MS2 run on Mn2CoIn (space group F-43m) (remark: not the ground state) finished: cell volume per atom = 14.2 Å3/atom
DFT-PBEsol run on InAuPd₃ (space group C2/c) finished: cell volume per atom = 15.9 Å3/atom
DFT-PBEsol run on SnZrSe₄ (space group I4̄) finished: cell volume per atom = 30.4 Å3/atom
DFT-PBEsol run on Pb2CdSnSe2S2 (space group Pm), 1 + 1 superlattice finished: cell volume per atom = 24.9 Å3/atom
DFT-r2SCAN run on BeHgSi2As4 (space group I-4) finished: cell volume per atom = 21.4 Å3/atom
GAM run on AgAu₄Ta (space group P4/mmm) finished: cell volume per atom = 18.4 Å3/atom
DFT-HSE06 run on BeHgSiGeAs4 (space group I-4), 3 + 3 superlattice finished: cell volume per atom = 21.8 Å3/atom
DFT-r2SCAN run on MgCo2Zn3SnSi (space group P3m1), 1 + 1 superlattice finished: cell volume per atom = 14.8 Å3/atom
DFT-r2SCAN run on wurtzite GaAs finished: cell volume per atom = 22.7 Å3/atom [experiment: GaAs (F-43m): volume = 22.59 Å³/atom (diffraction)]
PET-OMat-S (machine-learned potential) run on YGe₂ (space group I4₁/amd) finished: cell volume per atom = 22.0 Å3/atom
DFT-PBEsol run on BiInSe₂ (space group R3̄m) finished: cell volume per atom = 27.3 Å3/atom
DFT-r2SCAN run on CrFeIrPt (space group Pmm2), 2 + 2 superlattice (remark: not the ground state) finished: cell volume per atom = 14.1 Å3/atom